DFT results

[r2SCAN+D3] ZrNI [P21/m]: magnetic moment = 0.00 μB/atom
[DFT-PBE] LaCdSn intermetallic [P63/mmc]: formation energy = -0.57 eV/atom
[DFT-PBE] Pb2S5O6(SO4) [P1]: formation energy = -1.09 eV/atom
[DFT (r2SCAN)] PrMn2As3O12 [P2] (remark: 4f moments left out): magnetic moment = 0.00 μB/atom
[DFT (r2SCAN)] lanthanum yttrium copper selenide LaYCu2Se4 [P3m1]: shear modulus = 28 GPa, Young's modulus = 73 GPa
[r2SCAN+rVV10] CsCuP2S6 [C2]: density = 3.10 g/cm³, energy above competing phases = 46 meV/atom, cohesive energy = 3.59 eV/atom
[hybrid DFT (HSE06)] KSbF6 [Ccce]: calculated band gap = 7.77 eV
[DFT (r2SCAN)] sodium rhenium oxide Na5ReO6 [C2/m]: formation energy = -1.91 eV/atom
[DFT (r2SCAN)] Li2TiGeO5 [P-1]: bulk modulus = 100 GPa
[r2SCAN+rVV10] RbK3Pd2C4 [Pm]: calculated band gap = 1.51 eV
[r2SCAN+rVV10] Sr3BiO3I3 [P21/m]: volume = 29.1 Å³/atom
[DFT-PBE] ScNi [Pm-3m]: volume = 15.9 Å³/atom [measured: volume 15.94 Å³/atom (diffraction)]
[r2SCAN+rVV10] LaPdAs [P63/mmc]: formation energy = -1.40 eV/atom
[DFT (r2SCAN)] thallium yttrium fluoride TlYF6 [Amm2]: volume = 11.9 Å³/atom
[DFT (r2SCAN)] CsAgF4 [C2/m]: density = 3.93 g/cm³, energy above competing phases = 47 meV/atom, cohesive energy = 3.06 eV/atom
[r2SCAN+U] calcium nickel oxide Ca2Ni5O12 [P-1]: magnetic moment = 0.00 μB/atom
[DFT (r2SCAN)] strontium copper nitride SrCuN [P42/mmc]: density = 5.28 g/cm³, cohesive energy = 4.01 eV/atom, states at Fermi level = 0.021 per eV per atom
[DFT-PBE] WFe2 [Fd-3m]: largest atomic moment = 1.29 μB, magnetisation = 0.76 T, size of the spin polarisation at Fermi level = 10 %, lead of parallel spins over the best other order = 20 meV per magnetic atom
[hybrid DFT (HSE06)] HgZn2Cl6 [C2/m]: calculated band gap = 4.24 eV
[r2SCANh] La2AlO3N [I4mm]: volume = 12.9 Å³/atom
[r2SCAN+U] magnesium zirconium vanadium fluoride MgZr5V4F30 [P-1]: energy above competing phases = 2 meV/atom
[HSE06+D3] BaSiOTe2 [P212121]: volume = 27.2 Å³/atom
[DFT (r2SCAN)] Ti2OsIr [P4/mmm]: volume = 14.7 Å³/atom
[DFT (r2SCAN)] Ba2MnNbO6 [Fm-3m]: volume = 13.3 Å³/atom
[r2SCAN+rVV10] manganese tungsten oxide MnWO5 [P-1]: largest atomic moment = 2.36 μB, magnetisation = 0.00 T, lead of parallel spins over the best other order = -16 meV per magnetic atom
[DFT (r2SCAN)] CrRhPt2 intermetallic [P4/mmm]: formation energy = -0.29 eV/atom
[r2SCANh] lithium magnesium sulfide Li2MgS2 [P-3m1]: formation energy = -1.58 eV/atom
[DFT (r2SCAN)] cobalt indium telluride Co2InTe3 [I-4m2]: largest atomic moment = 2.05 μB, magnetisation = 0.00 T, size of the spin polarisation at Fermi level = 0.0 %, lead of parallel spins over the best other order = -67.7 meV per magnetic atom
[DFT (r2SCAN)] trigonal Li2ZrF6: density = 3.69 g/cm³, energy above competing phases = -10 meV/atom, cohesive energy = 5.26 eV/atom
[rev-vdW-DF2] potassium titanium chloride KTiCl3 [P63/mmc]: formation energy = -1.83 eV/atom
[DFT (r2SCAN)] CeCoCu intermetallic [Pnma]: density = 8.94 g/cm³, cohesive energy = 4.23 eV/atom, states at Fermi level = 0.62 per eV per atom
[r2SCAN+rVV10] Na2GeTeO6 [R3]: density = 4.81 g/cm³, energy above competing phases = -45 meV/atom, cohesive energy = 4.33 eV/atom